Simulation summary

Crystal  Space group  experimental value  Theory  K_0 [GPa]
CuS2  Pnnm  CuS2 (Pa-3): bulk modulus 99 GPa (powder, synchrotron X-ray diffraction in a diamond anvil cell to 29.6 GPa)  r2SCAN  87
orthorhombic YNi(SO₄)(OH)₃  #62  -  r2SCAN+U  81
monoclinic Bi₄MnS₇  #12  -  r2SCAN  38
rhombohedral AuSn₂As  #166  -  r2SCAN  73
Y8NiAg2  C2/m  -  r2SCAN  53
Y2InC  R-3m  -  r2SCAN  72
hexagonal LaRhBi  #189  -  r2SCAN  92
orthorhombic CrNi₂B₄  #71  -  r2SCAN  258
triclinic KHg  #2  -  r2SCAN  11
Ta3NbW  C2/m  -  r2SCAN  216
cubic MnCoIrGa  #216  -  r2SCAN  188
TiTa5  Cmmm  -  r2SCAN  179
LaTa2Al4  I4/mmm  -  r2SCAN  117
Sc3Mg2Ni3  P63/mcm  -  r2SCAN  84
orthorhombic TbCoSn  #62  -  r2SCAN  77
monoclinic CsZn₄(BO₃)₃  #13  -  r2SCAN  72